Computed values

formula; symmetry; system; theory; remark; result; measured
MgI2; -; two-dimensional crystal, uniaxial ΔL/L_0 = +0.8% along the in-plane direction orthogonal to a shortest lattice vector; GGA-PBEsol; without LO-TO splitting; top optical phonon 289 cm-1; -
InBP2; P3m1; -; GGA-PBE; without LO-TO splitting; top optical phonon 691 cm-1; -
YPtSn; F-43m; -; GGA-PBEsol; without LO-TO splitting; top optical phonon 175 cm-1; -
L12 PdAu3; Pm-3m; +1.5% [001] uniaxial strain; GGA-PBEsol; doubtful; density of states within about 0.2 eV of the Fermi level 0.321 states/eV per atom; -
MgCdS2; R-3m; -1.5% biaxial strain in the (0001) plane; GGA-PBE; -; "lattice constant a 3.740 Å; lattice constant c 18.81 Å; density 4.390 g/cm³; mean distance to the nearest neighbour 2.643 Å; shortest distance from Cd to its first shell of neighbours 2.722 Å; longest distance from Cd to its first shell of neighbours 2.722 Å"; -
ordered HfSe1.5Te0.5; P-3m1; ordered P-3m1 structure with 25% unlike-atom pairs; PBE+D3(BJ); -; volume 25.3 Å³/atom; -
SnGeO4; Pmn21; -1.6% biaxial strain in the (001) plane; GGA-PBE; -; "lattice constant a 3.043 Å; lattice constant b 9.190 Å; lattice constant c 4.723 Å; density 6.419 g/cm³; mean distance to the nearest neighbour 1.958 Å; shortest distance from Sn to its first shell of neighbours 2.032 Å"; -
WTiIr2Co4; Amm2; -; PET-OMat-S (machine-learned potential); without LO-TO splitting; top optical phonon 286 cm-1; -
BaCo3Mn4O12; Im-3; -; PBE+U; -; energy of formation -1.79 eV/atom; -
ZnTe; F-43m; -; PET-OMat-S (machine-learned potential); without LO-TO splitting; top optical phonon 166 cm-1; highest zone-centre phonon 176.8 cm⁻¹ (inelastic neutron scattering at room temperature)
RuCo7; Cmm2; -; PET-OMat-S (machine-learned potential); -; "shear modulus (Hill average) 98.77 GPa; Young's modulus (Hill average) 244.4 GPa; Poisson's ratio (Hill average) 0.237; longitudinal speed of sound in a polycrystal 5.474 km/s; transverse speed of sound in a polycrystal 3.213 km/s; elastic Debye temperature 474.8 K"; -
InScMn2O6; P-3m1; -; LAK; doubtful: it includes the strain energy of another functional's geometry; energy of formation -2.55 eV/atom; -
MgSnPbBr6; P312; at 8 GPa; HSE06@PBE; -; computed band gap 2.13 eV; -
bcc Fe; Im-3m; -; GGA-PBE; -; "density of states within about 0.2 eV of the Fermi level 0.954 states/eV per atom; mean Fermi velocity 3.907 10⁵ m/s; spin polarisation near the Fermi level 45.28 %; shear modulus (Hill average) 81.27 GPa; Young's modulus (Hill average) 213.3 GPa; elastic constant C11 271.1 GPa"; shear modulus 81.6 GPa (293 K), Young's modulus 200 GPa (α), C11 243.1 GPa (bcc)
Tl2Ga2SeTe3; Cmmm; -; GGA-PBEsol; -; energy relative to the Fmm2 order -0.280 meV/atom; -
MgSn4O5; R3m; -; GGA-PBE; -; "density 4.933 g/cm³; mean distance to the nearest neighbour 2.159 Å; lattice constant a 3.356 Å; mean distance from the Sn site to its 4 nearest neighbours 2.483 Å"; -
CrMnPGe; P3m1; -; GGA-PBEsol; not the ground state; volume 12.3 Å³/atom; -
L12-ordered Cu3Ag; -; +2% (001) biaxial strain; PET-OMat-S (machine-learned potential); -; volume 13.4 Å³/atom; -
ordered Ge0.5Si0.5O2; Cmmm; [001]–[100] shear strain: +1.12%; GGA-PBE; -; "energy relative to the unstrained cell 0.717 meV/atom; shear stress 2.300 GPa"; -
EuZn2PAs; P3m1; -; SevenNet-0 (machine-learned potential); -; "shear modulus (Hill average) 21.76 GPa; Young's modulus (Hill average) 58.22 GPa; elastic constant C11 95.41 GPa; elastic constant C12 41.52 GPa; elastic constant C13 44.29 GPa; elastic constant C33 87.75 GPa"; -
ordered Ge0.5Si1.5C3; Cm; +1.2% (010) biaxial strain; CHGNet 0.3.0 (machine-learned potential); doubtful: it relaxed to a cell whose proportions differ from the given one's by over 8%; "energy relative to the unstrained cell 4.215 meV/atom; mean in-plane stress, positive in tension 5.771 GPa"; -
ordered GaTeCl0.5I0.5; -; two-dimensional crystal, biaxial in-plane strain ε = +1.5%; GGA-PBEsol; doubtful: the k-points may have missed a band edge, or a crossing of bands; mean electron mass 0.32 m_e; -
willemite-II Si3N4; I-43d; +1% biaxial strain in the (001) plane; GGA-PBEsol; -; "density 3.430 g/cm³; mean distance to the nearest neighbour 1.752 Å; shortest distance from N to its first shell of neighbours 1.752 Å; longest distance from N to its first shell of neighbours 1.755 Å; strain normal to the (001) plane -1.079 %"; unstrained Si3N4 (P63/m): density 3.2 g/cm³ (ceramic, hot-pressed, >95% Si3N4)
K3NaTe2O6; P-3; -3.6% biaxial strain in the (0001) plane; PBE+D3(BJ); -; mean electron mass 1.15 m_e; -